Simulation summary

Al4NiY in P21/m, point defect V_Ni⁰, 24-atom host supercell; PBEsol; density of states within about 0.4 eV of the Fermi energy: 0.342 states/eV per atom
MgCd3S3Se in P3m1, (11-20) surface, 10.4 Å film; r2SCAN+SOC (remark: doubtful: it includes the strain energy of another functional's geometry); surface energy per unit area: 0.43 J/m²
Ga2BAs2Sb(100) surface in Imm2, 7.8 Å thick film; PBEsol; ionization energy: 5.05 eV
LaAuZnAs2 in P3m1; AM05; density of states within about 0.4 eV of the Fermi energy: 0.124 states/eV per atom
beta-NaFeO2-type zinc germanium nitride(010) surface, 9.6 Å thick film; LAK; conduction band minimum below the vacuum level: 4.10 eV
Li2RhGa in F-43m, neutral Li vacancy (next to 4 Ga and 4 Li), 32-atom cell, from the pure elements; rSCAN (remark: doubtful: it includes the strain energy of another functional's geometry); formation energy: 0.99 eV
Y2PbTe4 in C2/m; PBEsol; B_0: 33 GPa
Ga4Au2Sc3 in C2/m; PET-MAD-S 1.6 (machine-learned potential) (remark: without LO-TO splitting); maximum zone-center phonon frequency (no LO-TO splitting): 237 cm^-1
Al7Rh2Ru5 in P2/m, point defect Ag_Ru (site 2 of 3), site fraction 1/10; HSE06; substitutional energy: 0.56 eV
KNaHg2Br6 in R-3, (11-20) surface, 7.1 Å film; HSE12+SOC; calculated E_g (direct): 4.021 eV
AlSc3Se4Te2 in C2; PBEsol; mean interatomic distance between scandium and its 6 nearest neighbouring atoms: 2.739 angstrom; mean interatomic distance between aluminum and its 6 nearest neighbouring atoms: 2.644 angstrom
AgYLaCa(110) surface in P4mm, 5.1 Å thick film; SevenNet-l3i5 (machine-learned potential); surface energy per unit area: 0.46 J/m²
ytterbium(II) bromide(010) surface in Pnnm, 10.2 Å thick film; HSE06 (remark: 4f levels left out); calculated E_g (direct): 5.601 eV
Ta4C2SbAs(11-20) surface in P-6m2, 5.0 Å thick film; PBEsol; work function Φ: 4.31 eV
MgZnGa4O8 in R3m, neutral O interstitial, 28-atom cell; HSE06; calculated largest gap near E_F: 3.805 eV; calculated energy gap between occupied and unoccupied states: 3.805 eV; vs observed: undoped MgZnGa4O8 (alloy, Fd-3m): band gap = 4.75 eV (optical absorption)
MoW4C5 in P-6m2, point defect O_C (site 1 of 3), dopant: O, 20%; WC; density of states within about 0.4 eV of the Fermi energy: 0.187 states/eV per atom
Mg3TiRh4 in R-3m; PBEsol; density of states within about 0.4 eV of the Fermi energy: 0.403 states/eV per atom
PbGeSi2C2Sn2 in C2; r2SCAN; density of states within about 0.4 eV of the Fermi energy: 0.107 states/eV per atom; energy of mixing ΔE_mix (reference states: GeSiCSn and PbSiCSn, both in space group I212121): 38.36 meV per atom
magnesium orthosilicate(001) surface in Fddd, 8.1 Å thick film; HSE06; mean nearest-neighbor separation: 1.741 angstrom; vertical distance between the film's topmost and bottommost nuclei: 6.877 angstrom; shortest interatomic contact: 1.625 angstrom
Ru5WSi4 in P4/mmm, point defect Pd_Ru (8-fold site), dopant: Pd, 20%; rev-vdW-DF2 (remark: doubtful); density of states within about 0.4 eV of the Fermi energy: 0.391 states/eV per atom
HgMnCu4Ge2Te8 in Amm2; GAM; density of states within about 0.4 eV of the Fermi energy: 0.137 states/eV per atom; spin polarization near the Fermi level: -1.70 %; maximum spin magnetic moment on a single atom: 4.343 Bohr magnetons
GeS, Cu substituting for Ge in a sheet, 1 in 16; HISS; calculated largest gap near E_F: 2.513 eV; calculated energy gap between occupied and unoccupied states: 0.849 eV; net spin magnetization integrated over the cell: 1 Bohr magnetons; maximum spin magnetic moment on a single atom: 0.413 Bohr magnetons
Al21Pt8 in I41/a; BLYP; density of states within about 0.4 eV of the Fermi energy: 0.212 states/eV per atom
Al2PtIrMg4 in P-6m2; r2SCAN-L; density of states within about 0.2 eV of the Fermi energy: 0.439 states/eV per atom
AlRuLa2O6(11-20) surface in R-3, 11.1 Å thick film; r2SCAN+D3(BJ)-ATM; maximum spin magnetic moment on a single atom: 0.663 Bohr magnetons
AlCo2Si2 in P-3m1, point defect Pd_Al, site fraction 1/6; HSE06; density of states within about 0.4 eV of the Fermi energy: 0.288 states/eV per atom
TaNb2Mo3 in Cmm2, Zr substituting for Ta, 1 in 4; r2SCAN+SOC; density of states within about 0.4 eV of the Fermi energy: 0.753 states/eV per atom
Ti3S(110) surface in Cmcm, 9.4 Å thick film; LDA; calculated E_g: 0.00 eV; vs observed: bulk Ti3S (phase not stated): band gap = 0 eV (metallic, no gap)
tetragonal IrV, point defect Cr_Ir, site fraction 1/16; PBEsol; substitutional energy: 1.52 eV
Ag2Ca4Sr in P21/m, point defect V_Ag⁰ (next to 6 Ca and 3 Sr), 28-atom supercell, referenced to the pure elements; r2SCAN; formation energy: 1.02 eV
Zn5Te3Se2 in C2; Stillinger-Weber (force field); θ_D^el: 260.9 K
Y4TeS3 in Cmmm; PBEsol; density of states within about 0.4 eV of the Fermi energy: 0.386 states/eV per atom